DFT results

ReC2 in P63/mmc; rSCAN; electronic density of states near the Fermi level (within about 0.2 eV) 0.374 states/eV per atom
BaCl2 (barium dichloride) in P-62m, #189; DFT (PBE); crystal density 3.848 g/cm3; average distance from each atom to its closest neighbor 3.169 Å; unit-cell edge length a 8.140 Å; lattice parameter c 4.697 Å; average distance from the Cl site to the atoms in its nearest-neighbour shell 3.437 Å; vs experimental value: a = 8.113, c = 4.675 Å (hexagonal); BaCl2 (Pnma): density = 3.9 g/cm³ (298 K)
SiC in P63mc; PET-OMat-S (machine-learned potential); V/N 10 A^3/atom; vs experimental value: SiC (R3m): volume = 10.34 Å³/atom (diffraction)
InGa2Al3P6 in Pm, #6, +1.5% equibiaxial strain in (010); DFT (PBEsol); V/N 22 A^3/atom
NiO (nickel monoxide), sheet, in-plane strain: +1%, biaxial; rigid-ion Morse (force field); frequency of the lowest Γ-point optical mode (negative values denote imaginary frequencies) 464.0 1/cm
ordered Zr0.25Hf0.75Si in Cmc2_1, #36; DFT (r2SCAN); electronic density of states near the Fermi level (within about 0.4 eV) 0.260 states/eV per atom
rock-salt TiC in Fm-3m; rSCAN; V/N 10 A^3/atom; vs experimental value: volume = 10.13 Å³/atom (diffraction)
HfMnGe in P-62m, #189; WC (remark: doubtful: the result may owe much to the strain of another method's geometry); total magnetic moment per atom 0.5 μB per atom
Ag2Ni3 in R-3m, #166; DFT (r2SCAN) (remark: doubtful: it includes the strain energy of another functional's geometry); heat of formation 0.2 eV atom⁻¹
CuO2 in Fd-3m, +2% biaxial strain in the (001) plane, other dimensions held; SevenNet-l3i5 (machine-learned potential); E(ε) − E(0) 4.094 meV atom⁻¹; average in-plane stress (tensile positive) 2.750 GPa
PdNiAg2 in Pmmm, #47, moments aligned ferromagnetically; DFT (PBE) (remark: doubtful); electronic density of states near the Fermi level (within about 0.4 eV) 0.945 states/eV per atom; near-E_F spin polarization -47.96 %
cubic cesium lead tribromide in Pm-3m, #221; DFT (PBE); V/N 43 A^3/atom; vs experimental value: volume = 40.45 Å³/atom (diffraction)
AuInTe2 in P3m1, #156; PBE+D3(BJ); electronic density of states near the Fermi level (within about 0.2 eV) 0.230 states/eV per atom
Lu2S3 in R-3c, +2% uniaxial strain along [11-20]; DFT (PBEsol); hole conductivity effective mass (directional harmonic mean) 0.480 m₀; E(ε) − E(0) 2.027 meV atom⁻¹; longitudinal stress in uniaxial tension (+) or compression (−) 1.494 GPa
Pd2NiCd in Pmm2, #25, spin-restricted; DFT-LDA; V/N 14 A^3/atom
In2B2N3As in Pmm2; PET-OMat-S (machine-learned potential); frequency of the lowest Γ-point optical mode (negative values denote imaginary frequencies) -334.3 1/cm
MgGeO3 (magnesium metagermanate) in P4mm, #99; DFT (r2SCAN); m_e* 0.26 m₀
Ta3Nb3C2P4 in P-3m1, #164; rev-vdW-DF2; computed bandgap energy 0.0 eV
MnFe3B4 in Pm, #6, -2% equibiaxial strain in (001); DFT-LDA; electronic density of states near the Fermi level (within about 0.2 eV) 0.664 states/eV per atom; near-E_F spin polarization -63.78 %; maximum spin magnetic moment on a single atom 1.525 Bohr magnetons
ordered Sc0.5In0.5N in P4/mmm, #123, -1.5% [100] uniaxial strain, lateral dimensions fixed; hybrid DFT (HSE06); computed lowest direct band-gap energy E_dir 2.159 eV
CsCl-type IrAl; DFT (r2SCAN); heat of formation -1.1 eV atom⁻¹; vs experimental value: formation enthalpy = -185.5 kJ/mol (powder, direct synthesis calorimetry)
rhombohedral barium titanium oxide, -0.8% equibiaxial strain in (0001); optB86b-vdW+U (remark: doubtful); V/N 13 A^3/atom; vs experimental value: unstrained BaTiO3 (R3m): volume = 12.83 Å³/atom (diffraction)
ordered Hf0.5Zr0.5O2 in Pban, #50, biaxially strained by +2% in the (100) plane, cell otherwise fixed; PET-OMAD-S (machine-learned potential); E(ε) − E(0) 11.45 meV atom⁻¹; average in-plane stress (tensile positive) 7.936 GPa
PbFI, sheet, in-plane strain: +1.5%, biaxial; vdW-DF-cx; frequency of the lowest Γ-point optical mode (negative values denote imaginary frequencies) 43.68 1/cm
ZnSiO3 (zinc metasilicate) in R32, #155, uniaxially strained by -1% along [0001]; rigid-ion Morse (force field); V/N 9 A^3/atom; vs experimental value: unstrained ZnSiO3 (C2/c): volume = 11.05 Å³/atom (diffraction)
Ce2YO3 in P-3m1, #164; DFT (PBEsol); V/N 14 A^3/atom
AgAl3 in P4/mmm, #123; WC; electronic density of states near the Fermi level (within about 0.2 eV) 0.321 states/eV per atom
SnBi2Te4, sheet; PET-MAD-S 1.6 (machine-learned potential); frequency of the lowest Γ-point optical mode (negative values denote imaginary frequencies) 25.67 1/cm
KBa4Sb3O in I4/mcm, #140; DFT (r2SCAN) (remark: doubtful: it includes the strain energy of another functional's geometry); heat of formation -1.5 eV atom⁻¹
Ba2ZrSnO6 in P4/mmm, #123; MACE-MPA-0+D3(BJ) (machine-learned potential); heat of formation -3.0 eV atom⁻¹
NaMgAs in P4/nmm, #129; DFT (PBEsol); single-crystal elastic constant C33 66.28 GPa; single-crystal elastic constant C44 16.02 GPa; Poisson's ratio (Voigt–Reuss–Hill average) 0.251; polycrystalline longitudinal sound velocity 4.628 km s⁻¹; polycrystalline shear wave velocity 2.670 km s⁻¹; θ_D^el 311.5 K
zinc-blende beryllium telluride; DFT (PBE); unit-cell edge length a 5.664 Å; crystal density 4.995 g/cm3; average distance from each atom to its closest neighbor 2.452 Å; minimum pair distance r_min around Be sites 2.452 Å; vs experimental value: a = 5.626 Å (sphalerite, 298 K), density = 5.09 g/cm³ (zincblende, calculated (X-ray) density)